The (001) surface of γ-TiCu [P4/nmm] (5.8 Å film) was studied in WC, where its DOS near EF (about ±0.2 eV) equals 2.272 states/eV per atom. Within PBEsol, a Ti-for-Cr substitution in CrFeO3 (chromium iron oxide) [R-3, rhombohedral] (1/8 substitution) is found to have a net magnetic moment of the simulation cell (spin only) of 18 μB and a highest spin moment of any atom of 3.683 μB. Within LDA+U, brucite-type H2NiO2 is found to have a highest spin moment of any atom of 1.691 μB. Measurements on H2NiO2 (P-3m1) find an ordered moment of 2 μB (beta, brucite type, powder, for Ni, neutron diffraction). Te substituting for I in KI [Immm] (under -2.25% of biaxial strain in the (110) plane, 12.5% Te) was studied in PBEsol, where its cell length a equals 4.849 Å, its unit-cell edge length b equals 5.088 Å, its lattice constant c equals 6.857 Å, its avg. dopant–NN distance (6 neighbors) equals 3.505 Å and its change in average atomic volume equals 0.642 %. Within PBE, HfSiO4 [Pmmm, orthorhombic] is found to have an E_form of -2.81 eV atom⁻¹. In experiments on HfSiO4 (hafnon (zircon structure), I41/amd), the formation enthalpy is -2050.6 kJ/mol (298 K, drop solution calorimetry). Within r²SCAN, a Cu-for-Zn substitution (site 3 of 3) in ordered Cd0.5Zn0.5Te [P3m1, trigonal] (1/9 substitution) is found to have a cell length a of 4.453 Å, a lattice constant c of 22.07 Å, an avg. dopant–NN distance (4 neighbors) of 2.618 Å and a change in average atomic volume of -0.844 %. InAlGa2P4 (indium aluminum gallium phosphide) [Cm, monoclinic] was studied in PBE, where its Ga–neighbour distance averaged over the 4 closest atoms equals 2.404 Å and its Al–neighbour distance averaged over the 4 closest atoms equals 2.403 Å. Neutral S on the In site (next to 1 In, 1 Se and 2 Te) in In2Ga2S2TeSe [P31m, trigonal] (24-site supercell, all Δμ = 0 relative to the elemental phases) was studied in PBEsol+D3 (remark: doubtful: it includes the strain energy of another functional's geometry), where its formation energy E_f equals 1.11 eV. Within PET-OMat-S (machine-learned potential), the Ir-Cu-Al compound IrCu3Al5 [Imm2, orthorhombic] is found to have a VRH shear modulus G of 45.72 GPa and an E_Hill of 120.5 GPa. A (010) slab of BaN2 (barium nitride) [C2/c, monoclinic] (d_slab = 8.7 Å) was studied in PBEsol, where its DOS near EF (about ±0.2 eV) equals 0.534 states/eV per atom. Within r2SCAN+rVV10, the (0001) beta-Si3N4 surface (d_slab = 7.3 Å) (remark: doubtful: it includes the strain energy of another functional's geometry) is found to have an E_surf of 3.20 J/m2. When Si3N4 (phase not stated) is measured, the mean surface energy is 1.8 J/m² (clean powder). A (110)-oriented film of V-Fe compound VFe (approximately 10 Å thick, with Al on the outermost V sites) was studied in LDA (remark: doubtful), where its E_vac − EF equals 4.82 eV. Within r²SCAN, a two-dimensional structure of TaS2 (tantalum sulfide) is found to have a DOS near EF (about ±0.4 eV) of 0.448 states/eV per atom. InGaSeTe [Cm] was studied in PBE+D3(BJ), where its V/N equals 29.5 Å³/atom. The (001) surface of FeB-type TiSi [Pnma] (10.0 Å film) was studied in PBE, where its E_surf equals 2.43 J/m2. Within PBEsol, a Sr-for-Ac substitution in AcCl3 (actinium chloride) [P63/m, hexagonal] (dopant: Sr, 25%) (remark: doubtful) is found to have a net magnetic moment of the simulation cell (spin only) of 0.452 μB and a highest spin moment of any atom of 0.048 μB. Within PBE+U, the (100) surface of TiNbO4 [I-4m2] (7.8 Å film) is found to have a DOS near EF (about ±0.2 eV) of 0.160 states/eV per atom. rock-salt TiC was studied in LDA, where its DOS near EF (about ±0.2 eV) equals 0.152 states/eV per atom and its mean carrier speed at the Fermi energy equals 5.573 10⁵ m/s. A (11-20) slab of CdHfO3 (cadmium hafnium oxide) [R3c, rhombohedral] (d_slab = 8.3 Å) was studied in r2SCANh, where its EA equals 3.49 eV. Within PBEsol, TiAl3O6 (titanium aluminum oxide) [R3, rhombohedral] (remark: doubtful) is found to have a DOS near EF (about ±0.4 eV) of 0.339 states/eV per atom and a degree of spin polarisation around EF of 97.67 %. A neutral Sb-on-Bi antisite in GeBiSbTe4 [R3m] (28-atom cell, from the pure elements) was studied in MACE-MPA-0 (machine-learned potential) (remark: doubtful: it includes the strain energy of another functional's geometry), where its formation energy E_f equals 0.25 eV. NaCuAs [P63/mmc] was studied in PBE, where its cell length a equals 4.056 Å and its lattice constant c equals 8.937 Å. InAlN2 [P3m1] was studied in PW91, where its hole effective mass mh* harmonically averaged over directions equals 0.383 m0. Within PBE, a (110) slab of Pt-Ni compound PtNi5 [Pmmm, orthorhombic] (d_slab = 4.2 Å) is found to have an E_vac − EF of 5.14 eV.